- Ga3AlSb3As in Amm2: MACE-MPA-0 (machine-learned potential) bulk modulus B0 51 GPa
- Ge₅C₃ in Amm2, no. 38, at 5 GPa: GGA-PBE calculated band-gap energy 0.0 eV
- zinc germanium dinitride (ZnGeN₂) in Ima2, no. 46, at 10 GPa: GGA-PBEsol atomic volume 12 Å³/atom [observed: ZnGeN2 (Pna21) at ambient pressure: volume 11.40 Å³/atom (diffraction)]
- Mg₂PdZn in P4/mmm, no. 123: GGA-PBEsol formation enthalpy -0.4 eV per atom
- HInO2 in Pmn21, -1.2% biaxial strain in the (001) plane: GGA-PBE maximum first-shell H–neighbour separation r_max 1.048 Å, strain perpendicular to the (001) plane 0.978 %
- SnSi₄C₅ in Imm2, no. 44, ε_biax = -1% in the (001) plane: GGA-PBEsol harmonic average of the effective mass of holes over crystal directions 0.576 m_0, strain energy per atom 2.791 meV per atom, mean in-plane normal stress in the tension-positive convention -3.942 GPa
- wurtzite indium mononitride, ε_biax = -1.2% in the (112̄0) plane: GFN1-xTB (tight binding) atomic volume 17 Å³/atom [observed: unstrained InN (P63mc): volume 15.39 Å³/atom (diffraction)]
- PdAu3Sn in P3m1: PET-OMAD-S (machine-learned potential) atomic volume 19 Å³/atom
- PdNi₃GeSi in Pmma, no. 51: revPBE (remark: doubtful: it includes the strain energy of another functional's geometry) formation enthalpy -0.3 eV per atom
- AuInS₂ in P3m1, no. 156: GGA-PBE (remark: without LO-TO splitting) maximum zone-center phonon frequency (no LO-TO splitting) 275 1/cm
- naquite (iron monosilicide), ε_biax = +0.8% in the (001) plane: SevenNet-l3i5 (machine-learned potential) softest optical mode frequency at q = 0 (negative if unstable) 138.8 1/cm
- Pb2Sn2S3Se in Pm, +4.5% shear strain between [010] and [100]: GGA-PBEsol average nearest-neighbour interatomic distance 2.834 Å, min. Sn–1NN distance 2.768 Å
- In2SeS in P-6m2: revPBE+D3(BJ) atomic volume 27 Å³/atom
- LaLuAl₂O₆ in P4/mmm, no. 123, at 4 GPa: GGA-PBE atomic volume 10 Å³/atom
- HgSnS₂ in P6̄m2, no. 187: rev-vdW-DF2 formation enthalpy -0.1 eV per atom
- hcp Ru in P63/mmc: GGA-PBEsol D_calc 12.61 g/cm3, average nearest-neighbour interatomic distance 2.632 Å, lattice parameter along the a axis 2.689 Å, unit cell dimension c 4.250 Å, mean bond length between the Ru site and its 12 nearest neighbours 2.661 Å [observed: density 12.45 g/cm³ (cph, 293 K), a = 2.705, c = 4.281 Å (hcp (A3), 293 K)]